Calculated properties

Crystal & Symmetry & System & Functional & Remark & Result & observed \\
\hline
HfSnSi2O8 & Pm, no. 6 & +3% biaxial strain parallel to (001), zero out-of-plane strain & HSE06@PBE & - & calculated minimum direct band gap 3.832 eV & - \\
AsGa2N3 & Imm2, no. 44 & - & MACE-MPA-0+D3(BJ) (machine-learned potential) & doubtful: it relaxed to a cell whose proportions differ from the given one's by over 8%; without LO-TO splitting & highest optical phonon frequency at Γ 583 cm-1 & - \\
SnSSe & - & two-dimensional structure, uniaxial ΔL/L_0 = +2.25% along the in-plane direction orthogonal to a shortest lattice vector & HSE06@PBE & - & calculated minimum direct band gap 1.634 eV & - \\
BaCaOS & R3m, no. 160 & - & SevenNet-l3i5+D3(BJ) (machine-learned potential) & - & E_f -2.41 eV per atom & - \\
cubic LaTiO3 & - & pressure: 4 GPa & PBE+U & - & near-Fermi-level density of states (DOS, window half-width ≈ 0.2 eV) 0.410 states/eV per atom & - \\
sodium lithium scandium chloride (Na2LiScCl6) & Fm-3m, no. 225 & - & DFT (LDA) & - & E_f -2.02 eV per atom & - \\
graphite (C) & P63/mmc, no. 194 & - & rev-vdW-DF2 & - & volume 8.7 Å^3/atom & volume = 8.82 Å³/atom (diffraction) \\
BeB12C2 & R-3m & - & rSCAN & - & calculated band gap 0.00 eV & - \\
BiSbSeTe2 & P21/m, no. 11 & +2.4% biaxial strain parallel to (010), zero out-of-plane strain & HSE06+D3(BJ) & - & calculated minimum direct band gap 0.663 eV & - \\
In2PAs & P-4m2 & +2% uniaxial strain along [001], other dimensions held & DFT-PBEsol & - & mean nearest-neighbour distance 2.592 angstrom; shortest bond length from P to its first coordination sphere 2.577 angstrom; longest P bond length in the first coordination shell 2.577 angstrom & - \\
Sr2CaHf2O7 & I4mm & - & DFT-r2SCAN & - & calculated band gap 4.14 eV & - \\
CuNi intermetallic & R-3m, no. 166 & at the lattice parameters of PdNi & DFT (LDA) & - & mean nearest-neighbour distance 2.563 angstrom; mean bond length between the Cu site and its 12 nearest neighbours 2.596 angstrom & - \\